First-principles data

triclinic Cd5STe3Se (P1, No. 1) by PBEsol => enthalpy of formation -0.46 eV/atom
tetragonal Sr-Sc-La-Ir compound Sr2ScLaIr (P4/mmm, No. 123) by AM05 => electronic DOS in a window of about ±0.2 eV centered on the Fermi energy 1.413 states/eV per atom
orthorhombic yttrium aluminum silicide Y2AlSi2 (Immm, No. 71), +0.5% (001) biaxial strain by r2SCAN (remark: without LO-TO splitting) => highest-frequency Γ mode without LO–TO splitting 358 1/cm
trigonal Ag-Cu-Pt compound AgCu3Pt2 (P3m1, No. 156) by r2SCAN => c-axis resistivity–mean free path product 14.76 10⁻¹⁶ Ω m²
tetragonal Fe-Mn-Co-Al compound Fe2MnCo5Al4 (I4/mmm, No. 139) by BLYP (remark: doubtful: it includes the strain energy of another functional's geometry) => ΔH_mix relative to FeCo3Al2 (P4/mmm) and FeMn3Al2 (P4/mmm) 32.54 meV atom⁻¹
tetragonal silver zinc aluminum sulfide AgZn2AlS4 (I-42m, No. 121) by vdW-DF-cx => directionally averaged hole effective mass (harmonic mean) 0.576 mₑ
monoclinic Zn-Pd-Ag compound Zn3PdAg (C2/c, No. 15) by r2SCAN => mass density 9.277 g/cm^3, mean distance to the closest neighbouring atom 2.650 Å, cell length a 4.640 Å, b-axis lattice constant 14.03 Å, cell length c 4.751 Å, lattice angle β of the conventional cell 108.2 deg
NbIrCoAl (F-43m) by HSE06 (remark: without LO-TO splitting) => highest-frequency Γ mode without LO–TO splitting 301 1/cm
HfTiS4 (Pmn21) by GAM => directionally averaged hole effective mass (harmonic mean) 1.068 mₑ
BaZnGa2Al (I-4m2), +2% uniaxial strain along [001] by LDA => atomic volume 21.0 Å³/atom
trigonal Ba3SeTe2 (P-3m1, No. 164) by PBEsol on HSE06 bands with spin–orbit coupling => one-third of the trace of the electron mobility tensor at 300 K 46.09 cm² V⁻¹ s⁻¹, ab-plane electron mobility μ_e at T = 300 K 46.21 cm² V⁻¹ s⁻¹, c-axis component of the electron mobility tensor at 300 K 45.85 cm² V⁻¹ s⁻¹
CH2ClF (P21), at 4 GPa by HSE06+D3 => atomic volume 10.7 Å³/atom [lab value: CH2ClF (P21) at ambient pressure: volume = 13.39 Å³/atom (30 K, diffraction)]
rhombohedral mercury zinc sulfide HgZn3S4 (R3m, No. 160) by LDA => atomic volume 20.1 Å³/atom
cubic calcium tin fluoride CaSnF6 (Fm-3m, No. 225), at 4 GPa by SG4 (remark: without LO-TO splitting) => highest-frequency Γ mode without LO–TO splitting 652 1/cm
orthorhombic Au-Cu compound AuCu (Pmmn, No. 59) by vdW-DF3-opt2 => electronic DOS in a window of about ±0.2 eV centered on the Fermi energy 0.271 states/eV per atom, Fermi velocity averaged over the Fermi surface 10.19 10⁵ m/s
monoclinic diyttrium triselenide (C2/m, No. 12) by r2SCAN => directionally averaged hole effective mass (harmonic mean) 0.550 mₑ